DFT results

Crystal & Space group & Case & Functional & Remark & Result & experimental value \\
\hline
Pd & Fm-3m & - & GFN1-xTB (tight binding) & - & volume per atom 15.8 Å^3/atom & volume = 14.75 Å³/atom (diffraction) \\
tetragonal SrHfNiAs$_2$ & I$\bar{4}$m2, tetragonal & - & DFT (PBEsol) & - & arithmetic mean of the Voigt and Reuss shear moduli 28.47 GPa; Hill-averaged Young's modulus 75.31 GPa; single-crystal elastic constant C11 128.4 GPa; single-crystal elastic constant C12 56.88 GPa; single-crystal elastic constant C13 46.78 GPa; single-crystal elastic constant C33 91.14 GPa & - \\
Cu2Bi2O2SSe & P4mm & - & PBEsol+D3(BJ) & - & volume per atom 15.6 Å^3/atom & - \\
monoclinic NaLa$_2$CsTe$_4$ & P2/m, monoclinic & - & MACE-MPA-0 (machine-learned potential) & - & E$_f$ -1.44 eV/atom & - \\
orthorhombic Mg$_3$V$_2$O$_8$ & Cmce, orthorhombic & biaxial ε$_∥$ = -0.5%, (001) plane & HSE06 hybrid DFT & - & volume per atom 10.9 Å^3/atom & - \\
tetragonal ScInAl$_2$N$_4$ & P$\bar{4}$m2, tetragonal & under 5 GPa & DFT (PBEsol) & without LO-TO splitting & highest Γ-point phonon frequency 756 cm-1 & - \\
monoclinic BaSr$_4$N$_2$S$_2$ & C2/m, monoclinic & - & r2SCAN meta-GGA & doubtful: two programs disagree under PBEsol & unit-cell parameter c 8.202 Å & - \\
monoclinic Rb$_2$NaInI$_4$ & P2/m, monoclinic & biaxial ε$_∥$ = -0.75%, (100) plane & HSE06 hybrid DFT & - & computed E$_g$ 3.46 eV & - \\
rhombohedral Ca$_3$MoO$_6$ & R$\bar{3}$, rhombohedral & - & MS1 & doubtful: it includes the strain energy of another functional's geometry & E$_f$ -2.80 eV/atom & - \\
D019 MoCo$_3$ & P6$_3$/mmc, hexagonal & - & r2SCAN meta-GGA & - & E$_f$ 0.11 eV/atom & formation enthalpy = -21.2 kJ/mol (298 K, solid-electrolyte emf data) \\
monoclinic Cd$_4$HgSSeTe$_3$ & Cm, monoclinic & - & SevenNet-0 (machine-learned potential) & - & isotropic aggregate V$_S$ 1.297 km/s; Debye temperature from elastic wave velocities 135.9 K & - \\
chalcopyrite ZnSiAs$_2$ & I$\bar{4}$2d, tetragonal & under 0.5 GPa & DFT (PBEsol) & doubtful & average high-frequency dielectric constant 12.92; directionally averaged long-wavelength refractive index 3.594 & ZnSiAs2 (I-42d) at ambient pressure: electronic permittivity = 10.308 (in the basal plane); ZnSiAs2 (chalcopyrite, I-42d) at ambient pressure: refractive index = 3.19 (at 10600 nm) \\
monoclinic Rb$_4$Au$_2$HCl & P2/m, monoclinic & - & HISS & - & arithmetic mean of the Voigt and Reuss shear moduli 5.99 GPa; Hill-averaged Young's modulus 15.26 GPa; highest Gamma-point phonon wavenumber of the calculated cell 441.9 cm-1; Voigt-Reuss-Hill Poisson ratio ν$_{VRH}$ 0.273; polycrystalline longitudinal sound velocity 2.136 km/s; isotropic aggregate V$_S$ 1.193 km/s & - \\
tetragonal Mn$_4$Pd$_3$Cu & P4/mmm, tetragonal & - & HSE06 hybrid DFT & not the ground state & largest single-site spin moment (m$_{max}$) 4.464 μ_B & - \\
tetragonal LaBiO$_2$I$_2$ & P4mm, tetragonal & - & PET-OMAD-S (machine-learned potential) & without LO-TO splitting & highest Γ-point phonon frequency 453 cm-1 & - \\
MoAlB MAB phase & Cmcm & - & HSE06 hybrid DFT & - & density of electronic states g(E) within roughly 0.2 eV on either side of the Fermi level 0.163 states/eV per atom & - \\